First-principles data

We ran r2SCAN meta-GGA on Cs2Na3GdO4 (space group Ibam, orthorhombic) and found that its formation energy is -1.83 eV/atom.

When K2Cu5Te5 (space group Cmcm) is calculated with r²SCAN+rVV10, the formation energy is -0.42 eV/atom.

We ran HSE06+D3 on scrutinyite (PbO2) and found that its calculated least direct gap is 0.45 eV, its density is 10.05 g/cm³ and its energy above competing phases is -30 meV/atom. Measurements on it find a density of 9.8 g/cm³ (α (columbite), X-ray).

We ran DFT (PBE) on LaIr (space group Pm-3m) and found that its volume is 23.3 Å³/atom.

When Ca2PdAu (111) (space group Fm-3m, cubic) is calculated with r2SCAN meta-GGA, the work function is 2.97 eV.

When a 4H-SiC crystal grown in hydrogen (10^−2.5 bar, 1400 °C, anion share 1) with Al incorporated at 10^17.7 cm⁻³ and then heat-treated at 1400 °C is calculated with VASP (PBEsol with hybrid band edges) (remark: hydrogen from H2 or its compound with the anion, whichever gives it the lower chemical potential), the log10 of the holes per cm³ is 15.69, the log10 of the compensating charge per cm³ is 12.42, the log10 of the solubility per cm³ is 19.02 and the supersaturation is -0.822 eV.

We ran DFT (PBEsol) on the cation-first AlAs-on-GaAs heterojunction at a strain of −0.4% and found that its size of the barrier's strain is 0.663 %.

We ran VASP (PBEsol) on synthetic diamond (C) grown at 1700 °C and containing boron impurities at 10^19.97 per cm³ and found that its log10 of the holes per cm³ is 19.34, its log10 of the solubility per cm³ is 20.32 and its supersaturation is -0.344 eV.

We ran r2SCAN meta-GGA on LaIrSi2 (021) (space group Cmcm, orthorhombic) and found that its work function is 2.84 eV.

When GaAs: GaAs with 1 Te added and 3 As removed, in charge state −1, structure b41fa1 is calculated with r2SCAN meta-GGA, the energy from the start is -0.62 eV.

When the (0001) surface of LaThN2 (space group P63/mmc) is calculated with r2SCAN meta-GGA, the surface energy is 1.32 J/m2.

When KNb3O3 (space group Pm-3m, cubic) is calculated with r2SCAN meta-GGA, the magnetic moment is 0.00 μB/atom.

When HfO2: polar orthorhombic HfO2 with 1 C, 1 Ti and 1 H added, and 1 Hf removed, in charge state +1, structure 684fce is calculated with our DFT code (PBEsol), the energy from the start is -1.72 eV.

We ran optB86b-vdW on CsRbLi2O2 (space group C2/m, monoclinic) and found that its volume is 17.8 Å³/atom.

We ran our DFT code (r²SCAN) on GaSb:Be ([Be] = 10^18.4 cm⁻³, growth temperature 450 °C, anion share 0.7) and found that its log10 of the holes per cm³ is 18.40, its acceptor level is 0.00997 eV and its supersaturation is -0.601 eV.

When Rh2PtCu (space group R3m, rhombohedral) is calculated with r2SCAN meta-GGA, the volume is 13.7 Å³/atom.

We ran r²SCAN+rVV10 on Zr2Bi (001) (space group I4/mmm, tetragonal) (another cut) and found that its surface energy is 1.46 J/m2.

We ran LDA (on a learned potential's structures, which DFT didn't relax again where its forces were small, with any size correction from that potential's own relaxations) on NdOCl (space group P4/nmm, tetragonal) (ion: Cu, by: interstitial, directions: 1) and found that its migration barrier for interstitial Cu is 1.11 eV.

We ran our DFT code (PBEsol) on GaN: GaN with 1 Mg, 2 O and 1 H added, and 1 N removed, in charge state −2, structure aa91ad and found that its energy from the start is -0.13 eV.

We ran r2SCAN meta-GGA on CrGa4 (110) (space group Im-3m, cubic) (another cut, no spin) and found that its surface energy is 1.65 J/m2.

We ran r²SCAN+rVV10 on rhombohedral BiI3 (space group R-3) and found that its density is 5.70 g/cm³ and its cohesive energy is 2.24 eV/atom. Experiment gives BiI3 (R-3) a density of 5.778 g/cm³ (293 K) and a cohesive energy of 1.62 eV per atom (heats of formation).

We ran r2SCAN meta-GGA on NdIrSi3H (space group Cm, monoclinic) (remark: 4f moments left out) and found that its magnetic moment is 0.00 μB/atom.

We ran r²SCAN+rVV10 on ZrTaTe4 (space group C2/m, monoclinic) and found that its calculated band gap is 0.00 eV.

We ran our DFT code (PBEsol) on Si: the Si(001) surface with 3 N and 2 O added, structure 3505df and found that its energy from the start is -0.61 eV.

When Cs2CaCl4 (space group I4/mmm, tetragonal) is calculated with r2SCAN meta-GGA, the calculated least direct gap is 5.90 eV.

When VOF3 (space group Cc, monoclinic) (compare: structure) is calculated with DFT-LDA, the volume in LDA is 11.38 Å³ per atom and the formation energy in LDA is -2.819 eV per atom. Experiment gives VOF3 (P21/c) a volume of 13.02 Å³/atom (183 K, diffraction).

We ran G0W0 from r²SCAN on cubic CsSrCl3 (space group Pm-3m, cubic) and found that its least direct gap by G0W0 from r2SCAN is 8.43 eV and its excess of the least direct gap over the band gap by G0W0 from r2SCAN is 0.19 eV.

We ran r2SCAN meta-GGA on NaCu3TiSe4 (space group P-43m, cubic) and found that its electronic permittivity by r2SCAN is 6.30.

When TaSiSb (space group P4/nmm) (compare: mixture) is calculated with LDA against the same mixture, the energy in LDA above the mixture of its competing phases is 24 meV per atom.

When perovskite KMgF3 (space group Pm-3m) is calculated with r²SCAN+U ΔSCF, the depth of Eu²⁺'s 5d level below the conduction band is 1.11 eV.

When CsZnInF6 (space group Imma, orthorhombic) is calculated with HSE06 hybrid DFT, the calculated least direct gap is 5.43 eV.

When HoOsIrP2 (001) (space group P4/nmm, tetragonal) is calculated with RPBE, the adsorption energy of N by RPBE is 0.62 eV, the adsorption energy of O by RPBE is 0.56 eV and the adsorption energy of N less that of O by RPBE is 0.06 eV.